K4CdAs2 (space group R-3m, No. 166) | DFT (LDA) | calculated widest DOS gap near the Fermi level E_F 0.520 eV | calculated energy gap between occupied and unoccupied states 0.520 eV
ordered MgS0.5Se0.5 (space group R3m, No. 160) | hybrid DFT (HSE06) | calculated widest DOS gap near the Fermi level E_F 3.755 eV | calculated energy gap between occupied and unoccupied states 3.755 eV
GaAl2N3 (space group P3m1, No. 156), neutral N vacancy (next to 1 Al and 3 Ga), 24-atom host supercell | PBE+D3(BJ) | calculated widest DOS gap near the Fermi level E_F 1.722 eV | calculated energy gap between occupied and unoccupied states 0.000 eV [experiment: GaAl2N3 (alloy, P63mc): band gap = 4.87 eV (film, optical transmittance and reflectance)]
PtSnS (space group P213, No. 198), Te dopant on a S site, substituted fraction x = 1/8 | HSE06@PBE | calculated widest DOS gap near the Fermi level E_F 0.888 eV | calculated energy gap between occupied and unoccupied states 0.888 eV
In3P2As (space group Cm, No. 8) | DFT (PBEsol) | calculated widest DOS gap near the Fermi level E_F 0.253 eV | calculated energy gap between occupied and unoccupied states 0.253 eV
zinc-blende gallium(III) arsenide | HSE06@PBE | calculated widest DOS gap near the Fermi level E_F 0.848 eV | calculated energy gap between occupied and unoccupied states 0.848 eV [experiment: band gap = 1.42 eV (300 K, bulk)]
MgZn5O6 (space group P3m1, No. 156) | DFT (PBE) | calculated widest DOS gap near the Fermi level E_F 0.964 eV | calculated energy gap between occupied and unoccupied states 0.964 eV
ordered Ga0.75Al0.25P0.75As0.25 (space group R3m, No. 160), neutral P-on-As antisite defect, 32-atom host supercell | HSE06@PBE | calculated widest DOS gap near the Fermi level E_F 2.040 eV | calculated energy gap between occupied and unoccupied states 2.040 eV
spinel MgRh2O4, Cu dopant on a Mg site, substituted fraction x = 1/8 | B3LYP | calculated widest DOS gap near the Fermi level E_F 1.821 eV | largest atomic spin magnetic moment 0.503 Bohr magnetons
ordered In0.5Ga0.5S (space group R3m, No. 160), neutral Ga-on-In antisite defect, 28-atom host supercell | HSE06@PBE | calculated widest DOS gap near the Fermi level E_F 1.758 eV | calculated energy gap between occupied and unoccupied states 1.758 eV
B2NP (space group P3m1, No. 156), neutral P vacancy, 36-atom host supercell | rSCAN | calculated widest DOS gap near the Fermi level E_F 1.064 eV | calculated energy gap between occupied and unoccupied states 1.064 eV
ordered PbZr0.5Ti0.5O3 (space group Pmm2, No. 25) | PBE0 | calculated widest DOS gap near the Fermi level E_F 4.445 eV | calculated energy gap between occupied and unoccupied states 4.445 eV
ordered Sn0.5Ge0.5O2 (space group Pmn21, No. 31) | DFT (LDA) | calculated widest DOS gap near the Fermi level E_F 0.693 eV | calculated energy gap between occupied and unoccupied states 0.693 eV
GeSi3O8 (space group C2/m), neutral O interstitial, 36-atom cell | PBE+D3(BJ) | calculated widest DOS gap near the Fermi level E_F 4.015 eV | calculated energy gap between occupied and unoccupied states 4.015 eV
SiC (carborundum) (space group P3m1, No. 156) | r2SCANh | calculated widest DOS gap near the Fermi level E_F 1.435 eV | calculated energy gap between occupied and unoccupied states 1.435 eV [experiment: SiC (4H, P63mc): band gap = 3.3 eV (indirect)]
Hf3S4Se2 (space group P3m1, No. 156), neutral Se-on-S antisite defect (site 3 of 4), 36-atom host supercell | DFT (PBE) | calculated widest DOS gap near the Fermi level E_F 0.522 eV | calculated energy gap between occupied and unoccupied states 0.522 eV